Nb3Mo4 in C2/m by DFT (PBEsol) -> near-Fermi-level density of states (DOS, window half-width ≈ 0.2 eV) 0.555 states/eV per atom
HfSnSiGeO8 in Cm by MACE-MPA-0 (machine-learned potential) (remark: doubtful: the cell and its end members may not have kept one structure) -> mixing enthalpy with respect to Cm HfSnGe2O8 and Cm HfSnSi2O8 6.096 meV/atom
SnZrTeSSe2, two-dimensional crystal by DFT (PBEsol) (remark: doubtful) -> E_vac − EF 5.5 eV
YInSc2Al2N6 in C2 by rev-vdW-DF2 -> calculated bandgap 1.5 eV
beta-LiGaO2 by LAK (remark: doubtful: it includes the strain energy of another functional's geometry) -> ΔEf -2.3 eV per atom
Cd5ZnS3Se3 in P3m1, neutral Se vacancy (site 2 of 3), 48-atom cell by PBE0 -> calculated largest energy gap near the Fermi level 2.450 eV, calculated electronic gap between occupied and empty levels 2.450 eV
GeC in P63/mmc, two-dimensional crystal, layer number N = 1 by DFT-LDA -> cleaving energy 0.2 J/m^2
Hf2NbTi5Si8 in Pmm2, Y substituting for Hf (site 1 of 2), 1 in 4 by r²SCAN+rVV10 -> substitution energy 0.1 eV
orthorhombic MgGeN2 in Pna21, (100) surface, 8.3 Å film by r²SCAN+D3(BJ)-ATM -> surface formation energy 2.0 J/m^2
CaAl2PbSi in P3m1, (11-20) surface, 8.7 Å film by DFT-LDA -> VBM depth below vacuum 3.9 eV
Mg2Cu3Zn in R-3m, point defect Li_Zn, substituted fraction x = 1/4 by DFT (PBE) -> a-axis lattice constant 5.054 angstrom, c 12.19 angstrom, avg. dopant–NN distance (6 neighbors) 2.494 angstrom, relative change in mean atomic volume -0.163 %
Li8Ag4BiSb3 in P-43m by MACE-MPA-0 (machine-learned potential) -> largest normal-mode wavenumber at the simulation cell's Brillouin-zone center 311.7 cm⁻¹
ordered Ga0.25Al0.75P0.25As0.75 in Pm by DFT (PBEsol) -> calculated bandgap 1.2 eV
ZrWN2(11-20) in P-6m2, film 3.6 angstroms in thickness by DFT (PBE) -> E_vac − EF 2.7 eV
CoPtNi in P3m1 by DFT (PBEsol) -> ΔEf 0.0 eV per atom
K3P in P63/mmc by DFT (PBE) -> a-axis lattice constant 5.738 angstrom, c 10.14 angstrom, ρ 1.702 g/cm³, mean nearest-neighbour distance 3.322 angstrom, shortest interatomic distance 3.313 angstrom [measured: a = 5.691, c = 10.05 Å (powder, X-ray diffraction)]